DFT results

Calculations on Ba1 F1 Li1 Se1 (P4/nmm, tetragonal) with r2SCAN+rVV10 yield an E_f of -2.8 eV atom⁻¹. With r2SCAN+U, we obtain for La2 Ni2 O5 (P4/mmm, tetragonal) a volume of 12 A^3/atom. With DFT (r2SCAN), we obtain for CrRh2VO6 (R3) an E_f of -1.7 eV atom⁻¹. With hybrid DFT (HSE06), we obtain for Be2 Mg1 N2 (I4/mcm, tetragonal) a calculated band gap of 3.3 eV. Calculations on Mo2 O8 Rb1 Ti1 (P-3m1, trigonal) with DFT (r2SCAN) (remark: the magnetic order is undecided) yield a net magnetization of 0.1 μB per atom. Calculations on Gd2 S4 Y1 (P4/mmm, tetragonal) with DFT (r2SCAN) yield an E_f of -2.3 eV atom⁻¹. With r2SCAN+rVV10, we obtain for Ag1 Br6 Fe1 Tl2 (I4/m, tetragonal) a volumetric mass density of 6.10 g/cm^3 and an E_coh of 2.92 eV atom⁻¹. Calculations on B2 Ca1 O4 (P2₁/c, monoclinic) with an optimally tuned hybrid yield a calculated band gap of 10.2 eV. With r2SCAN+U, we obtain for Cr1 Fe1 Li2 O4 (P2/m, monoclinic) a volume of 9 A^3/atom. With DFT (PBE), we obtain for double perovskite Sr₂YNbO₆ a volume of 14 A^3/atom. When it is measured, the volume is 14.05 Å³/atom (293 K, diffraction). Calculations on Cl3 Cr1 H4 N1 (P-1, triclinic) with r2SCAN+rVV10 yield an E_f of -1.0 eV atom⁻¹. With DFT (r2SCAN), we obtain for Fe1 O3 Sr1 (P6₃/mmc, hexagonal) a net magnetization of 0.7 μB per atom. When Fe1 O3 Sr1 (Pm-3m) is measured, the saturation moment per atom is 0.7 μB (in a saturating field, 4 K, pulsed-field magnetization along [111]).